orthorhombic AgAlCo₂ (Fmmm) by WC => DOS within ~0.4 eV of EF 1.341 states/eV per atom, spin polarization near EF -72.93 %, maximum local spin moment 1.195 μB
cubic AlV₆Zn (Pm3̄) by MACE-MPA-0 (machine-learned potential) => V/N 13.6 Å^3/atom
orthorhombic MgTe₃Zn₂ (Cmc2₁) by PET-OMat-S+D3(BJ) (machine-learned potential) => V/N 29.8 Å^3/atom
rhombohedral digallium tritelluride (Ga₂Te₃) (R3̄m) by HSE06 => DOS within ~0.2 eV of EF 0.260 states/eV per atom
tetragonal ordered Sn₀.₈₇₅Ge₀.₁₂₅ (I4̄2m) by LDA => V/N 25.1 Å^3/atom
cubic AuO₆Sr₂Y (Fm3̄m) by HSE06 (remark: doubtful: it includes the strain energy of another functional's geometry) => heat of formation -2.08 eV atom⁻¹
monoclinic Br₆InK₂Tl₃ (C2) by r²SCAN => mean Tl–neighbor distance (6 nearest neighbors) 3.344 Å, mean In–neighbor distance (6 nearest neighbors) 3.329 Å
trigonal ordered LiSe₀.₇₅S₀.₂₅ (P3m1) by HSE06 => calculated lowest direct bandgap 1.326 eV
tetragonal BiYZr (I4/mmm) by r2SCAN+SOC => DOS within ~0.2 eV of EF 0.972 states/eV per atom
rhombohedral Al₄CoRu₂ (R3̄m), uniaxially strained by +2% along [112̄0], zero transverse strain by BLYP => DOS within ~0.2 eV of EF 0.513 states/eV per atom
trigonal AlGePS (P3m1), same cell size and shape as AlPSiS by rVV10 => calculated lowest direct bandgap 1.643 eV
D019 Fe₃Sn by OFR2 => V/N 13.4 Å^3/atom; vs experiment: volume 13.98 Å³/atom (diffraction)
Cd2ZnSeTe2 (Cmc21) by PBEsol+D3(BJ) => average electron effective mass 0.08 m₀
hexagonal LaO₂Rb (P6₃/mmc) by LDA => average electron effective mass 0.48 m₀
orthorhombic IrPt (Pmmn) by rev-vdW-DF2 => DOS within ~0.2 eV of EF 1.172 states/eV per atom, mean Fermi velocity ⟨vF⟩ 3.888 10⁵ m/s
rhombohedral Pb₃Se₄Sn₂Te (R3m), applied [0001]–[11̄00] shear of +4.5% by r²SCAN (remark: doubtful: the cells may differ in a second way, such as a distortion that only some of them made, so their differences needn't come from the stated change) => ΔE vs. the undeformed cell 4.849 meV atom⁻¹, shear stress 1.526 GPa
hexagonal AgAl₃Ge₂Y₃ (P6̄2m) by r2SCAN+SOC => V/N 20.4 Å^3/atom
hexagonal CuHfIn (P6₃/mmc) by HSE06 (remark: doubtful: it includes the strain energy of another functional's geometry) => heat of formation -0.18 eV atom⁻¹
tetragonal PtTi₂W (P4/mmm) by LDA => V/N 14.8 Å^3/atom
orthorhombic CoMo₄Nb (Cmm2), (001) plane strained biaxially by +1.6% by PET-MAD-S 1.6 (machine-learned potential) => lowest ω_opt(Γ) (< 0 if imaginary) 50.49 cm-1
rhombohedral Ca₂O₆SrTe (R3̄) by r2SCAN+D4 => V/N 14.2 Å^3/atom
orthorhombic Ca₂F₆Hg (Immm) by HSE06 => calculated bandgap energy 5.08 eV
β-Ge3N4 (P63/m), +2.4% shear strain between [1-100] and [11-20] by GGA-PBEsol (remark: without LO-TO splitting) => highest phonon wavenumber at q = 0 (without LO–TO splitting) 891 cm-1; vs experiment: unstrained Ge3N4 (Fd-3m): highest zone-centre phonon 854 cm⁻¹ (polycrystal, Raman)
monoclinic AsS₃Zn (C2/m), (001) plane strained biaxially by +0.5% by HSE06+D3 => V/N 21.2 Å^3/atom